Simulation summary

Within HSE06, PbO·2H2O [Cmc21, no. 36] is found to have a theoretical E_g^dir of 3.05 eV. Sc2Cr3O12 [R32] was studied in r²SCAN+U, where its ΔH_f equals -2.31 eV per atom. WTa2Y2Si4 [P21/c, no. 14] (spin-unpolarized) was studied in PBE, where its calculated density equals 8.81 g/cc, its cohesive energy per atom equals 6.40 eV per atom and its electronic density of states at the Fermi level N(E_F) equals 0.19 per eV per atom. TiTaB4 [Pmma] was studied in r2SCAN, where its theoretical electronic band gap equals 0.00 eV. Within PBE, CaNa2Sb2 [P42/mnm, no. 136] is found to have a net magnetic moment μ of 0.00 Bohr magnetons per atom. Within PBE, La2O2Se [Pnma, no. 62] is found to have a calculated density of 6.30 g/cc, a formation energy with respect to competing phases of 58 meV per atom and a cohesive energy per atom of 6.50 eV per atom. Within r²SCAN+D4, SBr2 [R-3, no. 148] is found to have a net magnetic moment μ of 0.00 Bohr magnetons per atom. TiPtSr2O5 [Pmm2, no. 25] was studied in HSE06, where its net magnetic moment μ equals 0.00 Bohr magnetons per atom. Within r2SCAN, AlSmCaO4 [I4mm, no. 107] is found to have a ΔH_f of -3.50 eV per atom. Within r2SCAN, NiLi5O4 [C2/m, no. 12] is found to have a max. atomic moment of 1.61 Bohr magnetons, a volume magnetization μ_0M of 0.00 T and an energy by which FM order is favored over the best competing order of -1 meV per magnetic atom. AuCsCl2 [I4/mcm, no. 140] was studied in r²SCAN+rVV10, where its theoretical electronic band gap equals 3.53 eV. Within PBE, BiLu2O4I [R-3m, no. 166] is found to have a net magnetic moment μ of 0.00 Bohr magnetons per atom. Within r²SCAN+U, CoNiKF6 [P2/m, no. 10] is found to have a ΔH_f of -2.42 eV per atom. beta-MnO2 [P42/mnm] (element: Mn) was studied in r²SCAN+U+V (U and V by linear response), where its largest atomic magnetic moment from r²SCAN+U+V equals 2.74 Bohr magnetons. Er2SrBaSe3S2 [Cmc21, no. 36] was studied in PBE, where its cell volume per atom equals 28.6 A^3/atom. Within HSE06, HgAgRbTe2 [I-4m2, no. 119] is found to have a theoretical E_g^dir of 1.06 eV. MnF4 [P-1] was studied in r²SCAN+U, where its ΔH_f equals -2.39 eV per atom. When MnF4 (phase not stated) is measured, the formation enthalpy is -1108 kJ/mol, or -2.297 eV/atom (298 K). CrMgK2F6 [Cmmm, no. 65] was studied in HSE06, where its HSE06 band gap reduction on ferromagnetic spin alignment equals 0.66 eV and its HSE06 band gap in the ferromagnetic state equals 3.50 eV. Within r²SCAN+U, BiNiO3 [Pm] is found to have a max. atomic moment of 1.67 Bohr magnetons, a volume magnetization μ_0M of 0.00 T and an energy by which FM order is favored over the best competing order of -107 meV per magnetic atom. Experiment gives BiNiO3 (P-1) an ordered moment of 1.76 μB (for Ni, 5 K, neutron powder diffraction). Within PBE, WS2 [Pm] is found to have a calculated density of 6.35 g/cc, a formation energy with respect to competing phases of 111 meV per atom, a cohesive energy per atom of 5.56 eV per atom and an electronic density of states at the Fermi level N(E_F) of 0.18 per eV per atom. When WS2 (P63/mmc) is measured, the cohesive energy is 5.78 eV per atom. When WS2 (hexagonal, P63/mmc) is measured, the density is 7.6 g/cm³ (298 K). GdSbF6 [R3, no. 146] was studied in r²SCAN+rVV10, where its ΔH_f equals -3.34 eV per atom. Within r2SCAN, ZnCuCsSe2 [I4/m, no. 87] is found to have a ΔH_f of -0.81 eV per atom. Pt9Ca2B4 [P-3m1, no. 164] was studied in r2SCAN, where its ΔH_f equals -0.64 eV per atom. Within r²SCAN+rVV10, SnFr4Te2Se [Cm, no. 8] is found to have a cell volume per atom of 50.9 A^3/atom. Within PBE, VKI3 [P63/mmc, no. 194] is found to have a max. atomic moment of 2.50 Bohr magnetons, a volume magnetization μ_0M of 0.00 T and an energy by which FM order is favored over the best competing order of -110 meV per magnetic atom. HgB3O5 [P-1, no. 2] was studied in r²SCAN+rVV10, where its cell volume per atom equals 11.5 A^3/atom. Within PET-OMat, harmonic (on a structure that the potential relaxed and DFT didn't), Mn2La2O7 [Cmc21, no. 36] is found to have a wavenumber of the lowest-lying q = 0 optical phonon computed with an ML potential (negative for an unstable mode) of 51 cm-1, a highest Γ-point phonon frequency without LO-TO splitting (machine-learning potential) of 677 cm-1, a lowest phonon frequency at cell-doubling wavevectors from a machine-learning potential (negative if imaginary) of -104 cm-1, a largest imaginary phonon frequency from a machine-learning potential (given as negative, 0 if none) of -104 cm-1 and a MLIP maximum phonon frequency of 686 cm-1. MnTcAs [Pnma, no. 62] was studied in r2SCAN, where its max. atomic moment equals 3.95 Bohr magnetons, its volume magnetization μ_0M equals 0.00 T, its magnitude of the spin polarisation P at the Fermi energy equals 0.0 % and its energy by which FM order is favored over the best competing order equals -83.5 meV per magnetic atom. Within r2SCAN, Zn2Ti2Zr [I4/mmm, no. 139] is found to have a calculated density of 6.23 g/cc, a formation energy with respect to competing phases of 5 meV per atom, a cohesive energy per atom of 3.83 eV per atom and an electronic density of states at the Fermi level N(E_F) of 0.69 per eV per atom. OsMnRb2H6 [P-3m1, no. 164] was studied in r²SCAN+rVV10, where its calculated density equals 4.43 g/cc, its formation energy with respect to competing phases equals 2 meV per atom and its cohesive energy per atom equals 3.04 eV per atom. GaIrEu2 [Amm2, no. 38] was studied in r2SCAN, where its net magnetic moment μ equals 3.56 Bohr magnetons per atom. Within HSE06, BaB2O3F2 [P31m, no. 157] is found to have a theoretical electronic band gap of 8.93 eV.